[optB88-vdW] B1 NbC: bulk modulus = 298 GPa; vs expt.: bulk modulus 320 GPa (298 K, isothermal)
[PBE+U] FeCo3Ge2O8 [C2/m]: volume = 10.9 Å³/atom
[DFT (PBE)] NiSi [Pmmn]: volume = 11.7 Å³/atom; vs expt.: NiSi (Pnma): volume 12.10 Å³/atom (diffraction)
[DFT (PBE)] InGa3O6 [Cm], +1.6% uniaxial strain along [001] (remark: doubtful: the differences between the cells may be largely numerical noise or rounding): hole mass (harmonic mean over directions) = 3.464 m_e
[r2SCAN meta-GGA] Ti4CN3 [Pm-3m], at 7.5 GPa (remark: without LO-TO splitting): highest zone-center phonon frequency = 640 cm-1
[r2SCAN meta-GGA] GeSi2O6 [C222], -0.5% uniaxial strain along [001]: mean electron effective mass = 0.54 m_e
[PBE+D3(BJ)] AlB3N4 [Imm2], at 1 GPa (remark: doubtful): hole mass (harmonic mean over directions) = 1.107 m_e
[DFT (PBE)] Rb2PtS2 [Immm], -1.2% uniaxial strain along [100]: volume = 27.1 Å³/atom; vs expt.: unstrained Rb2PtS2 (Immm): volume 26.33 Å³/atom (diffraction)
[AM05] La4BiSb [Cmmm] (remark: doubtful: it includes the strain energy of another functional's geometry): energy relative to the I4mm order = -1.254 meV/atom
[SevenNet-l3i5 (machine-learned potential)] ordered GeTi0.5Zr0.5O3 [P4/mmm]: bulk modulus = 168 GPa
[DFT (PBE)] cubic perovskite KNiF3, +2.4% uniaxial strain along [110]: density = 3.819 g/cm³, mean distance to the nearest neighbour = 2.192 Å, shortest distance from K to its first shell of neighbours = 2.840 Å, longest distance from K to its first shell of neighbours = 2.936 Å, mean transverse strain = -0.699 %; vs expt.: unstrained KNiF3 (perovskite, Pm-3m): density 3.978 g/cm³ (298 K, X-ray density, X-ray powder diffraction)
[HSE06 hybrid DFT] ordered Hf0.5Ti0.5O2 [Pmn21], +3.38% shear strain between [001] and [010]: theoretical smallest direct gap = 5.119 eV